Calculated properties

Within r²SCAN, tetragonal MgO4SnZn [#91] (temperature: 300, grain: 20) is found to have a lattice thermal conductivity along c at 300 K by the Boltzmann equation in r2SCAN of 16.01 W/(m K).
Mg2HgZn2Se5 [C2] (temperature: 300) was studied in r²SCAN+rVV10, where its lattice thermal conductivity along c at 300 K by the Boltzmann equation in r2SCAN equals 2.27 W/(m K).
Within r²SCAN+rVV10, B3 MgTe (temperature: 300) is found to have a lattice thermal conductivity along c at 300 K by the Boltzmann equation in r2SCAN of 15.23 W/(m K).
Within r²SCAN, Sc2SiO5 [C2/c] (temperature: 300) is found to have a lattice thermal conductivity along c at 300 K by the Boltzmann equation in r2SCAN of 12.19 W/(m K). When Sc2SiO5 (monoclinic C2/c) is measured, the thermal conductivity is 7.5 W/(m K) (single crystal, 303 K, undoped).
Zn3BeS4 [I-42m] (temperature: 300) was studied in r²SCAN, where its lattice thermal conductivity along c at 300 K by the Boltzmann equation in r2SCAN equals 19.73 W/(m K).
MgSiAsP [Cc] (temperature: 300) was studied in r²SCAN+rVV10, where its lattice thermal conductivity along c at 300 K by the Boltzmann equation in r2SCAN equals 17.64 W/(m K).
Within r²SCAN, thortveitite (O7Sc2Si2) (temperature: 300) is found to have a lattice thermal conductivity along c at 300 K by the Boltzmann equation in r2SCAN of 10.67 W/(m K). In the lab, it shows a thermal conductivity of 9.3 W/(m K) (polycrystal, 295 K, steady-state thermoreflectance).
tetragonal AlCu2GaTe4 [#82] (temperature: 300) was studied in r²SCAN, where its lattice thermal conductivity along c at 300 K by the Boltzmann equation in r2SCAN equals 10.99 W/(m K).
Zn2SnS4 [I-4] (temperature: 300) was studied in r²SCAN, where its lattice thermal conductivity along c at 300 K by the Boltzmann equation in r2SCAN equals 9.80 W/(m K).
Within r²SCAN, monoclinic GeRb2S3 [#12] (temperature: 300) is found to have a lattice thermal conductivity along c at 300 K by the Boltzmann equation in r2SCAN of 0.43 W/(m K).
Within r²SCAN, monoclinic MgN2Ti [#13] (temperature: 300) is found to have a lattice thermal conductivity along c at 300 K by the Boltzmann equation in r2SCAN of 7.54 W/(m K).
orthorhombic Al4C4Si [#62] (temperature: 300) was studied in r²SCAN, where its lattice thermal conductivity along c at 300 K by the Boltzmann equation in r2SCAN equals 16.55 W/(m K).